Simulation summary

1. Fe4Co5 in I4/mmm: r2SCAN meta-GGA DOS near EF (about ±0.2 eV) 0.597 states/eV per atom, spin polarization ratio near the Fermi energy -56.88 %, maximum site-projected spin moment 2.961 Bohr magnetons
2. ilmenite-type zinc metagermanate in R3̄: SevenNet-0 (machine-learned potential) single-crystal elastic constant C44 13.22 GPa, isotropic Poisson ratio (VRH) 0.397, longitudinal sound velocity vl (polycrystalline) 5.937 km/s, transverse sound velocity vt of the polycrystalline aggregate 2.451 km/s, Debye temperature from elastic wave velocities 378.9 K
3. Zr₄BTe₄(010) slab in C2/m, 3.7 Å film: DFT (PBEsol) average nearest-neighbour interatomic distance 2.537 angstrom, geometric slab thickness excluding atomic radii 3.774 angstrom, minimum interatomic distance 2.254 angstrom
4. NbIr₄Al₅(110) slab in P4/mmm, 4.2 Å film: r2SCAN+SOC (remark: doubtful: it includes the strain energy of another functional's geometry) γ_surf 2.2 J/m^2
5. orthorhombic potassium cyanide(001) slab in Pmmn, 5.3 Å film: HSE06 hybrid DFT E_vac − E_VBM 7.4 eV
6. ZnCd₂In₃P₃Se₃ in Cm: DFT (PBEsol) (remark: doubtful) static relative permittivity 14
7. C40 niobium disilicide(112̄0) slab in P6₄22, 6.4 Å film: r2SCAN meta-GGA E_vac − EF 4.2 eV; vs measured: NbSi2 (P6222): work function = 4.34 eV
8. Zr₂RhNi₆(001) slab in C2/m, 6.0 Å film: DFT (PBEsol) E_vac − EF 5.0 eV
9. TiRh5Zn2 in I4/mmm, (100) surface, 3.9 Å film: MACE-MPA-0 (machine-learned potential) γ_surf 1.9 J/m^2
10. MgMnAu₂(110) slab in P4/mmm, 9.1 Å film: BLYP computed bandgap 0.0 eV
11. Ru₂Si, (010) thin film, about 8 Å thick, with Pd for the outermost Ru: DFT (PBEsol) E_vac − EF 4.8 eV
12. Zr₂WGe₂(100) slab in P4/mbm, 6.8 Å film: BLYP E_vac − EF 3.6 eV
13. YScCS(112̄0) slab in R3m, 7.1 Å film: HSE06 hybrid DFT (remark: doubtful: it includes the strain energy of another functional's geometry) γ_surf 1.6 J/m^2
14. Pt₂PdAu₉ in P4/mmm, point defect Au(Pt)×, 24-atom cell, from the pure elements: DFT (PBEsol) defect formation enthalpy ΔHf -0.3 eV
15. V₄AuAsN₂(112̄0) slab in P6̄m2, 6.0 Å film: HSE06 hybrid DFT E_vac − EF 4.2 eV
16. SrCF in C2/m, (010) surface, 6.1 Å film: r2SCAN+rVV10 E_vac − E_VBM 4.5 eV
17. Sc2InAlN4 in P4/mmm, (110) surface, 8.9 Å film: r2SCAN+D3(BJ)-ATM E_vac − E_VBM 4.0 eV
18. CaLa₂RhS₂O₄ in P1̄: HISS magnetic moment 0.1 μB/atom
19. tetragonal yttrium niobate in I4₁/a, point defect Ir(Nb), 1 in 8: DD-RSH-CAM computed maximum gap around the Fermi energy 4.352 eV, computed HOMO-LUMO gap 4.352 eV; vs measured: undoped YNbO4 (C2/c): band gap = 4.4 eV (transmittance)
20. V₁₅Rh in Pm3̄m, point defect Rh(V)× (site 2 of 4), 32-atom cell: PBEsol+DMFT max. long-lived d moment (PM state) 0.387 Bohr magnetons, largest equal-time local magnetic moment of any d shell 1.919 Bohr magnetons
21. FeCo₂Pt₃Ni₂(110) slab in P4mm, 9.4 Å film: r2SCAN meta-GGA magnetic moment 1.2 μB/atom
22. Mg3Bi2 in R-3c, (0001) surface, 11.5 Å film: HSE06 hybrid DFT E_vac − E_VBM 5.4 eV
23. In₂CuMnS₄ in I4̄2m, point defect Al(Mn), 1 in 4: HSE06 hybrid DFT (remark: doubtful: it includes the strain energy of another functional's geometry) ΔE_sub 0.8 eV
24. TaPt in P4/mmm: LDA (VWN) computed bandgap 0.0 eV; vs measured: TaPt (phase not stated): band gap = 0 eV (a metal, no gap)
25. VSn₂Se₆ in R3̄, freestanding sheet, 2 layers: rVV10 (remark: not the ground state; doubtful) E_vac − EF 5.9 eV
26. NiAu₂CuSn₂(100) slab in Immm, 7.9 Å film: DFT (PBEsol) computed bandgap 0.0 eV
27. CaMnF₆ in C2/m: PBEsol+DMFT max. long-lived d moment (PM state) 2.945 Bohr magnetons, largest equal-time local magnetic moment of any d shell 3.093 Bohr magnetons
28. V₉Cu(010) slab in Cmmm, 5.9 Å film: r2SCAN meta-GGA E_vac − EF 4.7 eV
29. Ca₂ZrO₄(010) slab in Pbam, 19.6 Å film: r2SCAN+D3(BJ)-ATM E_vac − E_VBM 5.1 eV
30. VNbO₄ in I4̄m2, point defect Sn(Nb), 11.1% Sn: r2SCAN meta-GGA a 3.870 angstrom, c-axis lattice parameter 9.779 angstrom, ⟨d⟩ from the doped site to its 6 NNs 2.042 angstrom, atomic volume change ΔΩ/Ω0 0.602 %
31. Y₂Al in Pnma: BEEF-vdW DOS near EF (about ±0.4 eV) 0.946 states/eV per atom
32. Pt₂Cu in P3m1, point defect Mn(Cu) (next to 3 Cu and 9 Pt), 1 in 12: r2SCAN meta-GGA ΔE_sub -1.2 eV